At the r²SCAN+rVV10 level, Ge4SSe3 (space group Pm) (remark: doubtful: two programs disagree under rev-vdW-DF2) shows a cell length a of 4.521 Å and a b lattice parameter of 3.755 Å.

At the HSEsol+SOC level, a neutral vacant tantalum site in Al4Co2TaTi (space group #25) (32-atom cell) shows a DOS within ~0.4 eV of E_F of 0.300 states/eV per atom.

At the N12 level, phosphorus incorporated on the selenium sublattice (site 7 of 8) in Zn3Cd2Mg3Se8 (space group #6) (1 in 16) (remark: doubtful: the moment doesn't fit the electron count, so bands are partly filled on this k-mesh) shows a total spin moment per cell of 0.778 μ_B and a maximum site-projected spin moment of 0.202 μ_B.

At the PBEsol level, a (10-10) slab of Fe4NbTi (space group #164) (8.1 Å film) shows a surface energy of 3.1 J/m2.

At the PBEsol level, W2RuPt (space group I4/mmm) (remark: without LO-TO splitting) shows a highest Γ-point phonon frequency of 233 cm⁻¹.

At the PBEsol+D3(BJ) level, a (010) slab of AgCs2Cl7 (space group #139) (3.8 Å film) shows an electron affinity (EA) of 5.9 eV.

According to r²SCAN+rVV10, bismuth incorporated on the copper sublattice in Ni2CuTeO6 (space group #146) (1 in 4) has a spin polarization ratio near the Fermi energy of -92.30 %, a total spin moment per cell of 2 μ_B and a maximum site-projected spin moment of 1.651 μ_B.

At the mBEEF level, HgPd2MgLa (space group #22) shows a DOS within ~0.4 eV of E_F of 0.516 states/eV per atom.

According to r²SCAN+D3(BJ), an isolated sheet of Mo3W2S5Se5 (space group #8) (2 layers) has a cleavage energy of 0.5 J/m2.

According to r2SCAN, Ga3IrScY2Ge2 (space group #38) has a bulk modulus B of 103 GPa.

According to HSE06, a neutral gallium-on-phosphorus antisite defect (site 1 of 2) in Al3Ga3N4P2 (space group #156) (36-atom cell) has a DOS within ~0.4 eV of E_F of 0.065 states/eV per atom.

At the r2SCAN level, lithium incorporated on the molybdenum sublattice in AlB2-type molybdenum diboride (1 in 18) shows a substitutional energy of -1.3 eV.

At the SevenNet-0 (machine-learned potential) level, In4AuRh (space group #123) (remark: without LO-TO splitting) shows a highest Γ-point phonon frequency of 163 cm⁻¹.

According to HISS, a (100) slab of BeCN2 (space group #119) (8.9 Å film) has an electron affinity (EA) of 1.3 eV.

When CuAl0.5Ga0.5O2 (alloy, R-3m) is measured, the band gap is 2.84 eV (optical absorption). According to HSE06, Cu2GaAlO4 (space group Pmma) has a computed largest energy gap near the Fermi level of 2.995 eV and a computed energy separation between the highest filled and lowest empty states of 2.995 eV.

At the r2SCAN level, mercury incorporated on the aluminum sublattice (3-fold site) in Al3Ir (space group #194) (1.85% Hg) shows a DOS within ~0.4 eV of E_F of 0.177 states/eV per atom.

According to r²SCAN+D3(BJ), lanthanum incorporated on the barium sublattice (10-fold site) in VBa3O5 (space group #140) (1 in 12) has a substitutional energy of 0.3 eV.

At the WC level, a neutral manganese-on-germanium antisite defect in Mn3Ge (space group #139) (32-atom cell) shows a DOS within ~0.4 eV of E_F of 0.752 states/eV per atom, a spin polarization ratio near the Fermi energy of -28.80 %, a total spin moment per cell of 8.295 μ_B and a maximum site-projected spin moment of 2.588 μ_B.

At the rVV10 level, lutetium incorporated on the tin sublattice (3-fold site) in tritin tetroxide (space group #14) (1 in 12) shows a substitutional energy of -2.1 eV.

According to PBEsol, W2TaHfSi4C8 (space group #8) has an E_form of 0.1 eV atom⁻¹.

At the OFR2 level, a neutral vacant molybdenum site (site 1 of 2) in MoZrN2 (space group #148) (48-atom cell) shows a DOS within ~0.4 eV of E_F of 0.328 states/eV per atom.

At the MS1 level, an isolated sheet of ZrHfS2Se2 (space group #11) (2 layers) (remark: doubtful: the k-points may have missed a band edge, or a crossing of bands) shows an electron affinity (EA) of 5.1 eV.

At the HISS level, Nb8Ge (space group #69) shows a DOS within ~0.2 eV of E_F of 0.717 states/eV per atom.

At the HISS level, a neutral vacant iron site in FeBa2Ge2O7 (space group #113) (48-atom cell) (remark: doubtful) shows a computed largest energy gap near the Fermi level of 2.034 eV.

According to MACE-MPA-0 (machine-learned potential), indium incorporated on the tin sublattice in Sn2Si3C2Ge3 (space group #5) (1 in 6) has a substitutional energy of 0.1 eV.

According to PBEsol, Ba3SrSn2Te6 (space group P1) has an E_form of -1.2 eV atom⁻¹.

According to AM05, a (001) slab of NbVO4 (space group #12) (6.2 Å film) (remark: doubtful: it includes the strain energy of another functional's geometry) has a surface energy of 0.8 J/m2.

When ZrSi2 (Cmcm) is measured, the work function is 3.95 eV. According to HSE06, a (100) slab of zirconium disilicide (space group #63) (3.7 Å film) has a workfunction of 4.3 eV.

At the r2SCAN level, a (10-10) thin film of Mn2Ge (about 14 Å thick, with Ti for the outermost Mn) (remark: doubtful) shows a DOS within ~0.2 eV of E_F of 0.522 states/eV per atom, a spin polarization ratio near the Fermi energy of -9.26 % and a maximum site-projected spin moment of 3.395 μ_B.

At the r²SCAN+SOC level, a neutral vacant hafnium site (site 2 of 4) in Nb3TaHf4N8 (space group #6) (32-atom cell, from the pure elements) (remark: doubtful: it includes the strain energy of another functional's geometry) shows an E_f of 3.6 eV.

At the r2SCAN level, VMo4Si3 (space group I4/mcm) shows an E_form of -0.5 eV atom⁻¹.

At the r2SCAN level, Ag6YMg (space group #12) shows a cell length a of 9.425 Å, a b lattice parameter of 4.211 Å and a cell length c of 8.455 Å.